Within DFT (PBEsol), a neutral S vacancy (VS) (site 3 of 3) in a sheet of ordered WSe0.25S1.75 (36 atoms per supercell) (remark: doubtful) is found to have an ionization potential of 5.79 eV.
A neutral In vacancy (VIn) (site 1 of 3) in In3AlPAs3 (P3m1) (vs. pure elements, 32 atoms/cell) was studied in PBE+D3(BJ) (remark: doubtful: it includes the strain energy of another functional's geometry), where its formation energy equals 2.74 eV.
The (100) surface of NiPdSi2 (Pmn2_1) (5.1 Å slab) was studied in PET-OMat-S (machine-learned potential), where its surface energy equals 1.30 J/m².
Within revPBE, a 2D form of ferrous selenide (P4/nmm) (number of layers: 1) (remark: doubtful) is found to have a work function of 4.11 eV. Measurements on FeSe (P4/nmm) find a work function of 5.05 eV (on the (001) face, by laser photoemission, on a cleaved crystal).
Zr2SnGeO8 (Immm) was studied in SevenNet-l3i5 (machine-learned potential), where its bulk modulus equals 191 GPa.
The (0001) surface of Pt2Si3 (P6_3/mmc) (6.0 Å slab) was studied in DFT (PBEsol), where its work function equals 4.22 eV.
Within PBE+D3(BJ), NbWTe4 (Cm) is found to have a lattice constant a of 13.46 Å, a lattice constant b of 3.577 Å, a lattice constant c of 6.177 Å, a density of 8.894 g/cm³, a mean distance to the nearest neighbour of 2.726 Å and a β of the conventional cell of 98.89 °.
Within DFT (PBEsol), cobalt monoboride (Pnma) is found to have a volume of 7.6 Å³ per atom. Measurements on CoB (Pnma) find a volume of 7.86 Å³/atom (diffraction).
Within SevenNet-l3i5 (machine-learned potential), a neutral Al vacancy (VAl) (next to 1 As and 3 P) in ordered AlP0.5As0.5 (R3m) (vs. pure elements, 28 atoms/cell) is found to have a formation energy of 3.21 eV.
A 2D form of SnSTe (Pm) (number of layers: 1) was studied in DFT-LDA (remark: doubtful), where its work function equals 5.73 eV.
Within PET-MAD-S 1.6 (machine-learned potential), Sc3AlN4 (R-3m) is found to have a formation energy of -2.00 eV per atom.
Within PBE+D3(BJ), Pb substituting for Bi in demicheleite-(Br) (BiSBr) (Pnma) (25% Pb) is found to have a lattice constant a of 8.298 Å, a lattice constant b of 4.063 Å, a lattice constant c of 9.507 Å, a mean distance from the doped site to its 5 nearest neighbours of 2.886 Å and a change in volume per atom of -0.089 %.
The (11-20) surface of Ca2NF (R-3m) (5.3 Å film) was studied in PBE+D3, where its ionization potential equals 2.75 eV.
alpha-NaS (P-62m) was studied in DFT (PBEsol), where its calculated smallest direct gap equals 1.598 eV.
Mo2Se3Te (P3m1) was studied in r2SCAN+D3(BJ), where its lattice constant a equals 3.358 Å and its lattice constant c equals 13.27 Å.
The (11-20) surface of ordered ZnS0.5Se0.5 (R3m) (5.8 Å slab) was studied in DFT (PBEsol), where its electron affinity equals 3.73 eV.